First-principles data

Mg2Be2ZnTe5 in R3m, rhombohedral, pressure: 1 GPa
functional: r²SCAN
cell volume per atom: 22.6 Å³/atom

W2Pd2AgAu in Imma
functional: EAM (force field)
cell volume per atom: 16.6 Å³/atom

Sr2TiBiSe6 in R-3, rhombohedral
functional: r²SCAN
cell volume per atom: 28.3 Å³/atom

Cu2TiSeTe2 in Cmc21, orthorhombic, -1.5% uniaxial strain parallel to [010]
functional: r²SCAN
cell volume per atom: 21.4 Å³/atom

CO2 in R-3c, at 1 GPa
functional: HSE06+D3
cell volume per atom: 13.7 Å³/atom
experimental value: CO2 (Pa-3) at ambient pressure: volume 14.82 Å³/atom (150 K, diffraction)

Ba2Ni3O8 in C2/m
functional: r²SCAN
cell volume per atom: 13.1 Å³/atom

TiNb2MoS8 in Imm2
functional: rev-vdW-DF2
cell volume per atom: 18.8 Å³/atom

δ-VPO5, -1% uniaxial strain parallel to [001]
functional: r²SCAN
cell volume per atom: 12.8 Å³/atom
experimental value: unstrained VPO5 (Pnma): volume 11.87 Å³/atom (diffraction)

Ca2InSbO6 in R3, rhombohedral
functional: SevenNet-0+D3(BJ) (machine-learned potential)
cell volume per atom: 13.0 Å³/atom

C5H5ClIN in P21/m, monoclinic
functional: r²SCAN+D3(BJ)
cell volume per atom: 14.0 Å³/atom
experimental value: volume 14.63 Å³/atom (295 K, diffraction)

Ba3Ge4 in Immm, orthorhombic, pressure: 6 GPa
functional: PET-OMAD-S (machine-learned potential)
cell volume per atom: 26.1 Å³/atom
experimental value: Ba3Ge4 (Cmmm) at ambient pressure: volume 31.12 Å³/atom (diffraction)

Zr4NiPdGe2Si2 in Cm, monoclinic
functional: GGA-PBEsol
cell volume per atom: 16.6 Å³/atom

TaSn2Pt2Se10 in P-3m1, trigonal, +1.6% uniaxial strain parallel to [1-100]
functional: r²SCAN+D3(BJ)
cell volume per atom: 23.6 Å³/atom

wurtzite ZnTe, -3% biaxial strain parallel to (11-20)
functional: r²SCAN
cell volume per atom: 27.6 Å³/atom
experimental value: unstrained ZnTe (P63mc): volume 27.59 Å³/atom (diffraction)

W7Ge in I4/mmm
functional: PET-OMat-S (machine-learned potential)
cell volume per atom: 16.0 Å³/atom

VMo3 in Fm-3m, cubic
functional: LDA
cell volume per atom: 14.4 Å³/atom

ZnAg2SnS4 in I222, orthorhombic
functional: AM05
cell volume per atom: 21.8 Å³/atom

Mn5Al3 in I4/mcm, tetragonal
functional: GGA-PBEsol
cell volume per atom: 12.6 Å³/atom

In4PAs2Sb in I-4, tetragonal
functional: PET-OMAD-S (machine-learned potential)
cell volume per atom: 29.0 Å³/atom

K4LiCuAsBi in Cm, monoclinic
functional: GGA-PBEsol
cell volume per atom: 31.4 Å³/atom

C7H6N2 in P21, at 0.5 GPa
functional: r²SCAN+D3(BJ)
cell volume per atom: 8.9 Å³/atom
experimental value: C7H6N2 (P21) at ambient pressure: volume 9.55 Å³/atom (110 K, diffraction)

Cs2IrF6 in P-3m1, trigonal
functional: HSE
cell volume per atom: 19.7 Å³/atom
experimental value: volume 18.78 Å³/atom (296 K, diffraction)

KLiSeO4 in Imm2, orthorhombic, F-43m-ordered
functional: MACE-MPA-0 (machine-learned potential)
cell volume per atom: 19.3 Å³/atom

VCr2CoRh4 in I4/mmm, tetragonal
functional: GGA-PBEsol
remark: doubtful
cell volume per atom: 12.5 Å³/atom